{"compound": "NbCo3", "space_group": "P6_3mc", "observed": "NbCo3 (phase not stated): formation enthalpy = -14.1 kcal/mol (298 K)", "method": "PBE0", "formation energy [eV per atom]": 0.00}
{"compound": "Pt2B", "space_group": "P6_3/mmc", "method": "PBE+D3", "net magnetic moment [μB per atom]": 0.00}
{"compound": "corundum-type V2O3", "space_group": "R-3c", "observed": "bulk modulus = 197 GPa (powder, synchrotron X-ray diffraction in helium to 18.9 GPa)", "method": "r²SCAN+D4", "bulk modulus [GPa]": 205}
{"compound": "bcc Ba", "observed": "C44 = 9.5 GPa (300 K, inelastic neutron scattering)", "method": "DFT (PBEsol)", "elastic constant C33 [GPa]": 12.6, "elastic constant C44 [GPa]": 11.2, "elastic constant C66 [GPa]": 11.2}
{"compound": "MoI2", "space_group": "Cmce", "method": "vdW-DF-cx", "net magnetic moment [μB per atom]": 0.00}
{"compound": "hexagonal Mn5Si3", "observed": "formation enthalpy = -200.83 kJ/mol, or -0.26019 eV/atom (298 K)", "method": "r²SCAN0", "formation energy [eV per atom]": -0.05}
{"compound": "1T-PtS2", "space_group": "P-3m1", "system": "lattice parameters and atomic positions from r2SCAN+rVV10", "method": "QSGW", "calculated least direct gap [eV]": 1.58}
{"compound": "tetragonal TlInTe2", "space_group": "I4/mcm", "method": "r²SCAN+D3", "formation energy [eV per atom]": -0.48}
{"compound": "KOH", "space_group": "P2_1/c", "method": "vdW-DF2", "calculated band gap [eV]": 3.52}
{"compound": "ScF3", "space_group": "Pm-3m", "method": "PBE0", "calculated least direct gap [eV]": 10.09}
{"compound": "NaCeP2Se6", "space_group": "P21/c", "method": "vdW-DF3-opt2", "calculated least direct gap [eV]": 0.18}
{"compound": "argutite (GeO2)", "observed": "bulk modulus = 259 GPa (single crystal, ultrasonics)", "method": "rVV10, Reuss's bound, as under hydrostatic pressure", "bulk modulus [GPa]": 191}
{"compound": "Ba3NiTa2O9", "space_group": "P-3m1", "method": "revPBE+D3", "remark": "in its own antiferromagnetic order", "net magnetic moment [μB per atom]": 0.00}
{"compound": "terbium iron garnet (Tb3Fe5O12)", "observed": "volume = 12.02 Å³/atom (diffraction)", "method": "r²SCAN+rVV10", "volume [Å³ per atom]": 11.7}
{"compound": "KB3O5", "space_group": "P2_1/c", "observed": "K2B6O10 (phase not stated): formation enthalpy = -1107.4 kcal/mol, or -2.6679 eV/atom (polycrystal, 298 K, solution calorimetry)", "method": "PET-OMat (a learned potential that was trained on PBE), at its own relaxed structure and not DFT's", "formation energy [eV per atom]": -2.42}
{"compound": "Bi3O4Cl", "space_group": "C2/c", "method": "hybrid DFT (HSE06)", "calculated least direct gap [eV]": 3.72}